- Ru3Ir2Cu2 (R-3m, no. 166): optB86b-vdW density of states within about 0.2 eV of the Fermi energy 0.874 states/eV per atom
- ZnInSbTe (R3m, no. 160), keeping the ZnInAsTe lattice: DFT-r2SCAN CBM effective mass 0.12 m_e
- Pt3Al (Pm-3m, no. 221), +1.6% biaxial strain parallel to (110): DFT (LDA) volume per atom 14.6 Å³ per atom
- Sc5Sb4Se (I4/m, no. 87): M11-L computed E_gap 0.00 eV
- V9Cr4 (R-3m, no. 166): DFT-r2SCAN (remark: doubtful: the run may have ended in a false, metastable or unconverged electronic or spin state) formation energy from the elements 0.34 eV/atom
- B1 LaN, at a pressure of 3 GPa: DFT (LDA) volume per atom 17.4 Å³ per atom [observed: LaN (Fm-3m) at ambient pressure: volume 18.30 Å³/atom (diffraction)]
- Sb4TeSe3Cl4 (P3m1, no. 156), -2.4% biaxial strain parallel to (0001): r²SCAN+D3(BJ) volume per atom 28.7 Å³ per atom
- delafossite AgAlO2 (R-3m, no. 166): DFT-r2SCAN volume per atom 11.0 Å³ per atom [observed: AgAlO2 (P63/mmc): volume 11.09 Å³/atom (diffraction)]
- NiCo2Ge2 (P4/mbm, no. 127), at a pressure of 20 GPa: DFT-r2SCAN cell length a 6.474 Å, lattice parameter c 2.618 Å, density 9.742 g cm⁻³, average nearest-neighbour interatomic distance 2.299 Å, shortest Co nearest-neighbour distance 2.263 Å, maximum distance from Co to its first-shell neighbors 2.818 Å
- Sr2Ni3O8 (C2/m, no. 12): DFT-r2SCAN computed lowest direct bandgap 1.010 eV
- CoPt5 (Cmmm, no. 65): PET-OMat-S (machine-learned potential) arithmetic mean of the Voigt and Reuss shear moduli 72.14 GPa, Hill Young's modulus E_H 195.0 GPa, Poisson's ratio ν_H in the Hill approximation 0.352, longitudinal sound velocity v_l (polycrystalline) 4.061 km/s, v_t (polycrystal) 1.942 km/s, Debye temperature from elastic constants 263.9 K
- Sc2IrNi2Pt (P1, no. 1): DFT-PBEsol density of states within about 0.4 eV of the Fermi energy 0.870 states/eV per atom, total energy with respect to the C2/m-ordered phase 19.64 meV/atom
- Pb2SnSSe2 (Imm2, no. 44): r²SCAN-L (remark: doubtful: the gap is so narrow that the bands may be inverted) CBM effective mass 0.12 m_e
- V2MoWS8 (Pmm2, no. 25): rVV10 (remark: without LO-TO splitting) highest Γ-point phonon frequency 417 cm-1
- Lu3TiSn2N2 (P3m1): PET-OMat-S (machine-learned potential) volume per atom 18.0 Å³ per atom
- LaScOTe2 (P4/nmm, no. 129): MACE-MPA-0 (machine-learned potential) lowest optical-branch frequency at the BZ center (negative for an imaginary mode) 31.15 cm-1
- Fe (Fm-3m, no. 225), up-up-down-down antiferromagnetic order: MS-B86bl (remark: doubtful) volume per atom 10.9 Å³ per atom [observed: Fe (Im-3m): volume 11.77 Å³/atom (300 K, diffraction)]
- Ti4RuPd (P4/mmm): MACE-MPA-0 (machine-learned potential) arithmetic mean of the Voigt and Reuss shear moduli 64.54 GPa, Hill Young's modulus E_H 171.6 GPa, C11 275.5 GPa, C12 105.8 GPa, C13 129.2 GPa, C33 232.7 GPa
- TiFePt2 (I4/mmm, no. 139): PBEsol+SOC density of states within about 0.2 eV of the Fermi energy 0.640 states/eV per atom, maximum local spin moment 2.599 μB, maximum magnitude of the site-projected orbital moment 0.067 μB
- Sr2InBi5 (Cmmm, no. 65): DFT-r2SCAN formation energy from the elements -0.47 eV/atom
- Cu2ZnSiTe4 (Aem2, no. 39): DFT-r2SCAN computed E_gap 0.53 eV [observed: Cu2ZnSiTe4 (tetragonal, I-42m): band gap 1.47 eV]
- HgZn5Se4Te2 (P31m): DFT-r2SCAN volume per atom 25.7 Å³ per atom
- WCo5PtAl (Amm2, no. 38): rSCAN density of states within about 0.2 eV of the Fermi energy 0.778 states/eV per atom, spin polarization P close to the Fermi level -42.83 %, maximum local spin moment 1.314 μB
- Pb2ZrSnO6 (Pmm2, no. 25): DFT-r2SCAN volume per atom 14.2 Å³ per atom